First-principles data

tetragonal RuGa₃ [P4₂/mnm]; DFT (PBE); volume: 18.1 Å³ per atom [observed: volume 17.56 Å³/atom (diffraction)]